{"formula": "α-mercuric sulfide", "case": "2 GPa", "xc": "PBEsol+D3(BJ)", "calculated Eg (direct) [eV]": 1.231, "expt.": "HgS (P3121) at ambient pressure: band gap = 2.0 eV (red form)"}
{"formula": "cadmium gallium oxide", "sg": "P-42m", "xc": "WC", "calculated Eg (direct) [eV]": 1.367, "expt.": "CdGa2O4 (Fd-3m): band gap = 3.5 eV (powder, diffuse reflectance)"}
{"formula": "ordered GaSe0.5S0.5", "sg": "P2/m", "case": "ε = +1% along [010], all other strain components zero", "xc": "AK13", "calculated Eg (direct) [eV]": 2.319}
{"formula": "Ti3Pt4Bi4", "sg": "I-42m", "xc": "TASK", "calculated Eg (direct) [eV]": 1.180}
{"formula": "In2HfSiO7", "sg": "Cm", "case": "-0.8% uniaxial strain parallel to [001]", "xc": "r2SCAN", "calculated Eg (direct) [eV]": 3.361}
{"formula": "C9H8BrNS", "sg": "P-1", "xc": "TASK", "calculated Eg (direct) [eV]": 2.521}
{"formula": "Cs2Hg2Te3", "sg": "C2/m", "case": "strained +3% in shear between [100] and [010]", "xc": "WC", "calculated Eg (direct) [eV]": 0.339}
{"formula": "InBPSb", "sg": "P3m1", "xc": "PBE0-1/3", "calculated Eg (direct) [eV]": 2.461}
{"formula": "C10H14MgN4O8", "sg": "P-1", "case": "2 GPa", "xc": "HSE06+D3", "calculated Eg (direct) [eV]": 4.728}
{"formula": "ordered In0.5Al0.5As", "sg": "P3m1", "case": "fixed InAlP2 cell", "xc": "HSE06@PBE", "calculated Eg (direct) [eV]": 1.689}
{"formula": "Ga4Al4Se7S", "sg": "P3m1", "case": "+1.5% biaxial strain in the (0001) plane", "xc": "HISS", "calculated Eg (direct) [eV]": 1.997}
{"formula": "GaAl2BN4", "sg": "P2/m", "xc": "r2SCAN", "calculated Eg (direct) [eV]": 2.841}
{"formula": "Ge6SSe4Te", "sg": "P3m1", "xc": "r2SCAN", "calculated Eg (direct) [eV]": 0.706}
{"formula": "C4H6N6O3", "sg": "C2/c", "xc": "HSE06+D3", "calculated Eg (direct) [eV]": 3.450}
{"formula": "ordered Hf0.75Zr0.25S2", "sg": "R-3m", "xc": "SCAN0", "calculated Eg (direct) [eV]": 2.699}
{"formula": "orpiment (As2S3)", "sg": "P21/c", "case": "-3.6% uniaxial strain along [001], other dimensions held", "xc": "HSE06+D3(BJ)", "calculated Eg (direct) [eV]": 2.899, "expt.": "unstrained As2S3 (phase not stated): smallest direct gap = 2.8 eV (single crystal, absorption)"}